Calculated properties

W$_{4}$S$_{5}$Se$_{3}$ (Pm, no. 6), +2% biaxial strain in the (001) plane by r2SCAN+D3(BJ) → lattice constant a 5.678 Å, lattice constant b 3.281 Å, lattice constant c 12.62 Å, density 8.001 g/cm³, mean distance to the nearest neighbour 2.447 Å, shortest distance from Se to its first shell of neighbours 2.534 Å
TaO$_{2}$F (P4/mmm, no. 123), +0.75% uniaxial strain along [110] by DFT (PBEsol) → lattice constant a 3.868 Å, lattice constant c 4.061 Å, density 6.340 g/cm³, mean distance to the nearest neighbour 1.958 Å, shortest distance from O to its first shell of neighbours 1.934 Å, longest distance from O to its first shell of neighbours 1.934 Å
PbNaAgSnSe4 (C2), at 2 GPa by DFT (PBE) → lattice constant a 10.62 Å, lattice constant b 7.560 Å, lattice constant c 7.534 Å, density 5.966 g/cm³, mean distance to the nearest neighbour 2.677 Å, mean distance from the Pb site to its 8 nearest neighbours 3.339 Å
TiCrNbN3 (Imm2), at 16 GPa by DFT (PBEsol) → lattice constant a 2.949 Å, lattice constant b 4.174 Å, lattice constant c 8.774 Å, density 7.220 g/cm³, mean distance to the nearest neighbour 2.035 Å, mean distance from the Ti site to its 6 nearest neighbours 2.071 Å
Ag$_{2}$Ni$_{6}$LiF$_{18}$ (P321, no. 150) by PBE+U → lattice constant a 8.980 Å, lattice constant c 4.579 Å
SiC (P63/mmc) by PBE+D3(BJ) → lattice constant a 3.086 Å, lattice constant c 7.696 Å, density 2.098 g/cm³, mean distance to the nearest neighbour 1.782 Å, shortest distance from Si to another atom 1.782 Å; vs measured: SiC (6H, P63mc): density 3.21 g/cm³
NiCoSi$_{4}$ (C2/m, no. 12), -2.4% uniaxial strain along [100] by DFT (PBEsol) → lattice constant a 12.21 Å, lattice constant b 3.781 Å, lattice constant c 6.591 Å, density 5.088 g/cm³, mean distance to the nearest neighbour 2.279 Å, shortest distance from Ni to its first shell of neighbours 2.284 Å
AlB$_{3}$N$_{4}$ (Imm2, no. 44), at 4 GPa by PBE+D3(BJ) → lattice constant a 2.627 Å, lattice constant b 11.68 Å, lattice constant c 4.697 Å, density 2.660 g/cm³, mean distance to the nearest neighbour 1.494 Å, shortest distance from B to its first shell of neighbours 1.362 Å
MoWC (R3m, no. 160) by DFT (PBEsol) → lattice constant a 2.959 Å, lattice constant c 14.50 Å, density 13.23 g/cm³, mean distance to the nearest neighbour 2.109 Å
MoWO$_{6}$ (P4/n, no. 85) by DFT (PBE) → lattice constant a 5.262 Å, density 5.471 g/cm³, mean distance to the nearest neighbour 1.815 Å
YScInN3 (C2/m), at 12 GPa by DFT (r2SCAN) → lattice constant a 10.23 Å, lattice constant b 4.630 Å, lattice constant c 6.558 Å, density 6.556 g/cm³, mean distance to the nearest neighbour 2.255 Å, shortest distance from Sc to its first shell of neighbours 2.211 Å
Sr2CuCl4I2 (I4/mmm), at 3 GPa by DFT (r2SCAN) (remark: doubtful) → lattice constant a 7.212 Å, lattice constant c 10.06 Å, density 4.025 g/cm³, shortest distance from Cl to its first shell of neighbours 2.210 Å, longest distance from Cl to its first shell of neighbours 2.210 Å, change in volume -12.11 %
Pd$_{2}$As (Cmc2$_{1}$, no. 36), -0.75% biaxial strain in the (001) plane by DFT (r2SCAN) → lattice constant a 3.380 Å, lattice constant b 16.76 Å, lattice constant c 6.615 Å, density 10.20 g/cm³, mean distance to the nearest neighbour 2.516 Å, shortest distance from As to its first shell of neighbours 2.487 Å; vs measured: Pd2As (Cmc21): a = 3.245, b = 16.844, c = 6.576 Å (on the paper's own axes); unstrained Pd2As (palladoarsenide, P2/m): density 10.4 g/cm³
SrF$_{2}$ (Pnma, no. 62) by DFT (PBE) → lattice constant a 6.377 Å, lattice constant b 3.853 Å, lattice constant c 7.501 Å, density 4.527 g/cm³, mean distance to the nearest neighbour 2.484 Å; vs measured: SrF2 (Fm-3m): density 4.24 g/cm³ (theoretical full density)
mu-Co$_{6}$Nb$_{7}$ by DFT (PBE) → lattice constant a 4.973 Å, lattice constant c 26.07 Å, density 8.958 g/cm³, mean distance to the nearest neighbour 2.544 Å, shortest distance from Co to its first shell of neighbours 2.426 Å, longest distance from Co to its first shell of neighbours 3.009 Å
Hf$_{2}$LaNaO$_{6}$ (I$\bar{4}$2m, no. 121) by DFT (PBEsol) → lattice constant a 5.632 Å, lattice constant c 8.236 Å, density 7.815 g/cm³, mean distance to the nearest neighbour 2.155 Å
Ge$_{2}$SnSe$_{2}$Te (Imm2, no. 44) by DFT (PBEsol) → lattice constant a 4.084 Å, lattice constant b 5.822 Å, lattice constant c 12.54 Å, density 6.121 g/cm³, mean distance to the nearest neighbour 2.770 Å
VNbN$_{2}$ (Pmm2, no. 25) by DFT (r2SCAN) → lattice constant a 2.769 Å, lattice constant b 2.860 Å, lattice constant c 4.922 Å, density 7.320 g/cm³, mean distance to the nearest neighbour 2.132 Å
bulk Janus 3R-MoSSe, +2% biaxial strain in the (0001) plane by PBE+D3(BJ) → lattice constant a 3.281 Å, lattice constant c 18.25 Å, density 6.059 g/cm³, mean distance to the nearest neighbour 2.459 Å, shortest distance from Mo to its first shell of neighbours 2.420 Å, longest distance from Mo to its first shell of neighbours 2.537 Å
Ge$_{2}$SeTe (R$\bar{3}$m, no. 166) by DFT (PBEsol) → lattice constant a 4.059 Å, lattice constant c 19.81 Å, density 6.201 g/cm³, mean distance to the nearest neighbour 2.836 Å
GdSmNi4B4 (No. 123) by PBE+U → lattice constant a 3.552 Å, lattice constant c 9.796 Å
Ni$_{2}$Cs$_{3}$O$_{4}$ (F222, no. 22) by PBE+U → lattice constant a 6.379 Å, lattice constant b 12.16 Å, lattice constant c 18.21 Å
Cu2Cd3P10 (R3m), +0.5% uniaxial strain along [1-100] by DFT (PBEsol) → lattice constant a 7.410 Å, lattice constant c 17.95 Å, density 4.534 g/cm³, mean distance to the nearest neighbour 2.275 Å, shortest distance from P to its first shell of neighbours 2.184 Å, longest distance from P to its first shell of neighbours 2.306 Å
BiSe (Fm-3m), at 2 GPa by DFT (PBE) → lattice constant a 6.094 Å, density 8.450 g/cm³, mean distance to the nearest neighbour 3.047 Å, shortest distance from Bi to its first shell of neighbours 3.047 Å, longest distance from Bi to its first shell of neighbours 3.047 Å, change in volume -3.298 %; vs measured: BiSe (halite, Fm-3m) at ambient pressure: a = 5.99 Å (298 K); BiSe (nevskite, P-3m1) at ambient pressure: density 8.31 g/cm³
GaInY$_{2}$O$_{6}$ (P$\bar{6}$m2, no. 187), +2% biaxial strain in the (0001) plane by DFT (PBEsol) → lattice constant a 3.662 Å, lattice constant c 11.54 Å, density 5.681 g/cm³, mean distance to the nearest neighbour 2.064 Å, shortest distance from Ga to its first shell of neighbours 1.837 Å, longest distance from Ga to its first shell of neighbours 2.114 Å
BaSrAl7Ge (P4mm), +2% biaxial strain in the (001) plane by DFT (PBE) → lattice constant a 4.663 Å, lattice constant c 10.85 Å, density 3.422 g/cm³, mean distance to the nearest neighbour 2.847 Å, shortest distance from Sr to its first shell of neighbours 3.532 Å, longest distance from Sr to its first shell of neighbours 3.544 Å
cubic TiSrO$_{3}$ by DFT (LDA) → lattice constant a 3.862 Å, density 5.291 g/cm³, mean distance to the nearest neighbour 2.091 Å, shortest distance from O to its first shell of neighbours 1.931 Å, longest distance from O to its first shell of neighbours 1.931 Å; vs measured: a = 3.905 Å (perovskite, 298 K), density 5.1 g/cm³ (synthetic, specific gravity)
TiPt2CoSi4 (Pm), +1.5% uniaxial strain along [010] by DFT (PBE) → lattice constant a 5.432 Å, lattice constant b 3.543 Å, lattice constant c 6.121 Å, density 8.588 g/cm³, mean distance to the nearest neighbour 2.408 Å, shortest distance from Co to its first shell of neighbours 2.331 Å
CuTa (C2/m, no. 12) by DFT (PBEsol) → lattice constant a 12.48 Å, lattice constant b 4.142 Å, lattice constant c 6.661 Å, density 13.56 g/cm³, mean distance to the nearest neighbour 2.497 Å, β of the conventional cell 119.6 °
NiLuSi (Pnma, no. 62) by DFT (PBE) → lattice constant a 6.678 Å, lattice constant b 4.100 Å, lattice constant c 7.075 Å
CaN$_{2}$ (I4/mmm, no. 139) by DFT (PBE) → lattice constant a 3.620 Å, lattice constant c 5.973 Å, density 2.889 g/cm³, mean distance to the nearest neighbour 1.624 Å; vs measured: a = 3.575, c = 5.984 Å (298 K, powder X-ray diffraction)
Al$_{5}$In$_{2}$ (C2/m, no. 12), -1% biaxial strain in the (100) plane by DFT (LDA) → lattice constant a 9.049 Å, lattice constant b 2.936 Å, lattice constant c 9.865 Å, density 4.643 g/cm³, mean distance to the nearest neighbour 2.791 Å, shortest distance from Al to its first shell of neighbours 2.738 Å